At the Boltzmann equation in r2SCAN level, BaCaCoN$_{2}$ in C2/m, no. 12 shows a wave-like tunneling fraction of the lattice thermal conductivity at room temperature from the Boltzmann transport equation with r2SCAN of 2.77 % and a mean phonon Γ/ω (r2SCAN, 300 K) of 2.3 %.
According to Boltzmann equation in r2SCAN, CeRu4As12 in #204 has a wave-like tunneling fraction of the lattice thermal conductivity at room temperature from the Boltzmann transport equation with r2SCAN of 3.07 % and a mean ratio of phonon line width to phonon frequency at room temperature (DFT-BTE, r2SCAN) of 0.53 %.
According to Boltzmann equation in r2SCAN, CdIn$_{2}$GeN$_{4}$ in I$\bar{4}$2m, no. 121 has a wave-like tunneling fraction of the lattice thermal conductivity at room temperature from the Boltzmann transport equation with r2SCAN of 0.33 %, an anisotropy factor κ$_{lat}$(max)/κ$_{lat}$(min) at room temperature from the BTE with the r2SCAN meta-GGA of 1.12, a lattice thermal conductivity along the least conductive direction at room temperature (r2SCAN) of 33.2 W/(m·K), a mean ratio of phonon line width to phonon frequency at room temperature (DFT-BTE, r2SCAN) of 0.54 % and a lattice thermal conductivity (κ$_{xx}$ + κ$_{yy}$ + κ$_{zz}$)/3 at room temperature (r2SCAN, BTE) of 35.94 W/(m·K).
According to Boltzmann equation in r2SCAN, Ba$_{3}$Ga$_{4}$O$_{9}$ in P$\bar{1}$, no. 2 has a wave-like tunneling fraction of the lattice thermal conductivity at room temperature from the Boltzmann transport equation with r2SCAN of 24.46 %, an anisotropy factor κ$_{lat}$(max)/κ$_{lat}$(min) at room temperature from the BTE with the r2SCAN meta-GGA of 1.25, a κ$_{lat}$ along the lowest-conductivity axis (T = 300 K, BTE, r²SCAN) of 1.38 W/(m·K), a mean ratio of phonon line width to phonon frequency at room temperature (DFT-BTE, r2SCAN) of 3.10 % and a r2SCAN direction-averaged lattice thermal conductivity κ$_{L}$ at room temperature of 1.51 W/(m·K).
According to Boltzmann equation in r2SCAN, HgZn$_{2}$Te$_{3}$ in Cc, no. 9 has a wave-like tunneling fraction of the lattice thermal conductivity at room temperature from the Boltzmann transport equation with r2SCAN of 5.82 %, an anisotropy factor κ$_{lat}$(max)/κ$_{lat}$(min) at room temperature from the BTE with the r2SCAN meta-GGA of 1.21, a κ$_{lat}$ along the lowest-conductivity axis (T = 300 K, BTE, r²SCAN) of 1.56 W/(m·K), a mean ratio of phonon line width to phonon frequency at room temperature (DFT-BTE, r2SCAN) of 2.36 % and a r2SCAN direction-averaged lattice thermal conductivity κ$_{L}$ at room temperature of 1.7 W/(m·K).
According to Boltzmann equation in r2SCAN, CaScO(BO3) in Pnma has a wave-like tunneling fraction of the lattice thermal conductivity at room temperature from the Boltzmann transport equation with r2SCAN of 21.73 %, an anisotropy factor κ$_{lat}$(max)/κ$_{lat}$(min) at room temperature from the BTE with the r2SCAN meta-GGA of 1.68, a κ$_{lat}$ along the lowest-conductivity axis (T = 300 K, BTE, r²SCAN) of 2.53 W/(m·K), a mean ratio of phonon line width to phonon frequency at room temperature (DFT-BTE, r2SCAN) of 5.13 % and a r2SCAN direction-averaged lattice thermal conductivity κ$_{L}$ at room temperature of 3.19 W/(m·K).
At the Boltzmann equation in r2SCAN level, Zn3BeSe4 in P-43m shows a wave-like tunneling fraction of the lattice thermal conductivity at room temperature from the Boltzmann transport equation with r2SCAN of 1.00 %, an anisotropy factor κ$_{lat}$(max)/κ$_{lat}$(min) at room temperature from the BTE with the r2SCAN meta-GGA of 1.00, a κ$_{lat}$ along the lowest-conductivity axis (T = 300 K, BTE, r²SCAN) of 15.97 W/(m·K), a mean phonon Γ/ω (r2SCAN, 300 K) of 0.7 % and a lattice thermal conductivity (κ$_{xx}$ + κ$_{yy}$ + κ$_{zz}$)/3 at room temperature (r2SCAN, BTE) of 15.97 W/(m·K).
At the Boltzmann equation in r2SCAN level, CuHg$_{2}$AlS$_{4}$ in I$\bar{4}$, no. 82 shows a wave-like tunneling fraction of the lattice thermal conductivity at room temperature from the Boltzmann transport equation with r2SCAN of 13.77 %, an anisotropy factor κ$_{lat}$(max)/κ$_{lat}$(min) at room temperature from the BTE with the r2SCAN meta-GGA of 1.02, a κ$_{lat}$ along the lowest-conductivity axis (T = 300 K, BTE, r²SCAN) of 0.85 W/(m·K), a mean ratio of phonon line width to phonon frequency at room temperature (DFT-BTE, r2SCAN) of 4.69 % and a r2SCAN direction-averaged lattice thermal conductivity κ$_{L}$ at room temperature of 0.858 W/(m·K).
At the Boltzmann equation in r2SCAN level, Zn$_{2}$SnGeAs$_{4}$ in I$\bar{4}$, no. 82 shows a wave-like tunneling fraction of the lattice thermal conductivity at room temperature from the Boltzmann transport equation with r2SCAN of 0.76 %, an anisotropy factor κ$_{lat}$(max)/κ$_{lat}$(min) at room temperature from the BTE with the r2SCAN meta-GGA of 1.05, a κ$_{lat}$ along the lowest-conductivity axis (T = 300 K, BTE, r²SCAN) of 15.52 W/(m·K), a mean ratio of phonon line width to phonon frequency at room temperature (DFT-BTE, r2SCAN) of 0.87 % and a lattice thermal conductivity (κ$_{xx}$ + κ$_{yy}$ + κ$_{zz}$)/3 at room temperature (r2SCAN, BTE) of 15.76 W/(m·K).
According to Boltzmann equation in r2SCAN+D4, germanium monosulfide in Cmcm, no. 63 has a wave-like tunneling fraction of the lattice thermal conductivity at room temperature from the Boltzmann transport equation with r2SCAN of 0.78 %, an average lattice thermal conductivity at room temperature (r2SCAN+rVV10) of 8.5 W/(m·K), a mean ratio of phonon line width to phonon frequency at room temperature (DFT-BTE, r2SCAN) of 1.78 %, a κ$_{lat}$ along the lowest-conductivity axis (T = 300 K, BTE, r²SCAN) of 1.09 W/(m·K) and an anisotropy factor κ$_{lat}$(max)/κ$_{lat}$(min) at room temperature from the BTE with the r2SCAN meta-GGA of 13.43. Measurements on GeS (Pnma) find a thermal conductivity of 2 W/(m K) (single crystal, 298 K, approximate).
At the Boltzmann equation in r2SCAN+rVV10 level, In4Se3S in P63mc shows a wave-like tunneling fraction of the lattice thermal conductivity at room temperature from the Boltzmann transport equation with r2SCAN of 1.00 %, an anisotropy factor κ$_{lat}$(max)/κ$_{lat}$(min) at room temperature from the BTE with the r2SCAN meta-GGA of 13.12, a κ$_{lat}$ along the lowest-conductivity axis (T = 300 K, BTE, r²SCAN) of 0.85 W/(m·K), a mean ratio of phonon line width to phonon frequency at room temperature (DFT-BTE, r2SCAN) of 0.80 % and a lattice thermal conductivity (κ$_{xx}$ + κ$_{yy}$ + κ$_{zz}$)/3 at room temperature (r2SCAN, BTE) of 7.68 W/(m·K).
At the Boltzmann equation in r2SCAN+rVV10 level, hexagonal gallium telluride in P6$_{3}$/mmc, no. 194 shows a wave-like tunneling fraction of the lattice thermal conductivity at room temperature from the Boltzmann transport equation with r2SCAN of 0.30 %, an anisotropy factor κ$_{lat}$(max)/κ$_{lat}$(min) at room temperature from the BTE with the r2SCAN meta-GGA of 10.01, a κ$_{lat}$ along the lowest-conductivity axis (T = 300 K, BTE, r²SCAN) of 1.79 W/(m·K), a mean ratio of phonon line width to phonon frequency at room temperature (DFT-BTE, r2SCAN) of 0.63 % and a lattice thermal conductivity (κ$_{xx}$ + κ$_{yy}$ + κ$_{zz}$)/3 at room temperature (r2SCAN, BTE) of 12.54 W/(m·K). Experimentally, GaTe (C2/m) has a thermal conductivity of 8 W/(m K) (single crystal, 300 K, laser flash).
At the Boltzmann equation in r2SCAN level, ZrOSe in P2$_{1}$3, no. 198 shows a wave-like tunneling fraction of the lattice thermal conductivity at room temperature from the Boltzmann transport equation with r2SCAN of 1.58 %, an anisotropy factor κ$_{lat}$(max)/κ$_{lat}$(min) at room temperature from the BTE with the r2SCAN meta-GGA of 1.00, a κ$_{lat}$ along the lowest-conductivity axis (T = 300 K, BTE, r²SCAN) of 8.09 W/(m·K), a mean ratio of phonon line width to phonon frequency at room temperature (DFT-BTE, r2SCAN) of 0.65 % and a r2SCAN direction-averaged lattice thermal conductivity κ$_{L}$ at room temperature of 8.09 W/(m·K).
According to Boltzmann equation in r2SCAN, silver metasilicate in P2$_{1}$2$_{1}$2$_{1}$, no. 19 has a wave-like tunneling fraction of the lattice thermal conductivity at room temperature from the Boltzmann transport equation with r2SCAN of 29.08 %, a ratio of the largest to the smallest principal lattice thermal conductivity at room temperature calculated with r2SCAN of 1.83, a lattice thermal conductivity along the least conductive direction at room temperature (r2SCAN) of 1.08 W/(m·K), a mean phonon Γ/ω (r2SCAN, 300 K) of 4.3 % and a lattice thermal conductivity (κ$_{xx}$ + κ$_{yy}$ + κ$_{zz}$)/3 at room temperature (r2SCAN, BTE) of 1.49 W/(m·K).
According to Boltzmann equation in r2SCAN, Zn$_{2}$SnSiP$_{4}$ in I$\bar{4}$, no. 82 has a wave-like tunneling fraction of the lattice thermal conductivity at room temperature from the Boltzmann transport equation with r2SCAN of 0.28 %, an anisotropy factor κ$_{lat}$(max)/κ$_{lat}$(min) at room temperature from the BTE with the r2SCAN meta-GGA of 1.12, a κ$_{lat}$ along the lowest-conductivity axis (T = 300 K, BTE, r²SCAN) of 25.76 W/(m·K), a mean ratio of phonon line width to phonon frequency at room temperature (DFT-BTE, r2SCAN) of 0.83 % and a r2SCAN direction-averaged lattice thermal conductivity κ$_{L}$ at room temperature of 27.9 W/(m·K).
At the Boltzmann equation in r2SCAN level, BaCdPF in P4/nmm shows a wave-like tunneling fraction of the lattice thermal conductivity at room temperature from the Boltzmann transport equation with r2SCAN of 3.21 %, an anisotropy factor κ$_{lat}$(max)/κ$_{lat}$(min) at room temperature from the BTE with the r2SCAN meta-GGA of 1.83, a κ$_{lat}$ along the lowest-conductivity axis (T = 300 K, BTE, r²SCAN) of 2.77 W/(m·K), a mean ratio of phonon line width to phonon frequency at room temperature (DFT-BTE, r2SCAN) of 2.13 % and a r2SCAN direction-averaged lattice thermal conductivity κ$_{L}$ at room temperature of 4.3 W/(m·K).